InAlSb2 (indium aluminum antimonide) [P-4m2], uniaxially strained by +2.4% along [001], zero transverse strain
functional: DFT-PBEsol
reciprocal of the direction-averaged inverse hole effective mass: 0.064 mₑ
strain-induced change in total energy: 3.258 meV per atom
uniaxial stress σ (positive in tension): 1.643 GPa

NaZnHBr2 [Pmmm], at 10 gigapascals
functional: DFT-PBEsol
lattice constant a: 3.330 Å
unit-cell parameter b: 3.490 Å
c-axis lattice parameter: 7.011 Å
crystallographic density Dx: 5.078 g/cm^3
average distance from each atom to its closest neighbor: 2.274 Å
distance from sodium to the closest atom in its first coordination shell: 2.907 Å

GeSi2O6 [C2], -1.2% biaxial strain in the (001) plane
functional: rigid-ion Morse (force field)
volume per atom: 13 Å^3/atom

Sr2ZrSnO6 (strontium zirconium tin oxide) [I4/m], (100) in-plane biaxial strain of +1.5%
functional: HSE06@PBE
theoretical smallest valence-to-conduction band gap at the same k-point: 5.838 eV

Ag2S [Fm-3m]
functional: DFT-PBE
lattice constant a: 6.240 Å
crystallographic density Dx: 6.774 g/cm^3
average distance from each atom to its closest neighbor: 2.702 Å
expt.: a = 6.269 Å (high argentite, cubic), density 6.68 g/cm³ (high-argentite, I, cubic, 873 K, X-ray density)

Ga4InAs5 (gallium indium arsenide) [R3m]
functional: PBE+D3(BJ)
volume per atom: 25 Å^3/atom

Ca2ZrTiO6 (calcium zirconium titanium oxide) [Fm-3m]
functional: DFT-r2SCAN
remark: doubtful: it includes the strain energy of another functional's geometry
ΔHf: -3.4 eV per atom

In3PAsSb [P3m1]
functional: SevenNet-l3i5 (machine-learned potential)
C44: 17.67 GPa

rhombohedral perovskite lanthanum gallate, under uniaxial strain of -0.75% in the [0001] direction
functional: DFT-PBE
electron effective mass: 0.48 mₑ

cubic VFeSb, keeping the NbFeSb lattice
functional: DFT-PBE
average distance from each atom to its closest neighbor: 2.579 Å
avg. NN distance at the V site (4 neighbors): 2.579 Å

stannite Cu2ZnGeTe4, +2.4% biaxial strain parallel to (001), zero out-of-plane strain
functional: optB88-vdW
remark: doubtful
density of states within about 0.2 eV of the Fermi energy: 0.097 states/eV per atom

PbAlGeH [P3m1], -1.5% uniaxial strain along [0001]
functional: DFT-PBEsol
volume per atom: 18 Å^3/atom

Ti4MoCN4 [Imm2]
functional: DFT-r2SCAN
remark: doubtful: it includes the strain energy of another functional's geometry
ΔHf: -1.5 eV per atom

InAlP2 (indium aluminum phosphide) [P-4m2], (001) in-plane biaxial strain of -1%
functional: rSCAN
theoretical smallest valence-to-conduction band gap at the same k-point: 2.142 eV
expt.: Al0.5In0.5P (alloy, F-43m): smallest direct gap 2.61 eV (film, 6e+17 carriers per cm³, p-type cladding layer in laser structure, photoreflectance)

Hg2FI [I4mm]
functional: SevenNet-0 (machine-learned potential)
remark: without LO-TO splitting
highest phonon wavenumber at q = 0 (without LO–TO splitting): 374 cm⁻¹

wurtzite CdTe [P63mc]
functional: PBEsol+D3
volume per atom: 33 Å^3/atom
expt.: CdTe (F-43m): volume 34.01 Å³/atom (diffraction)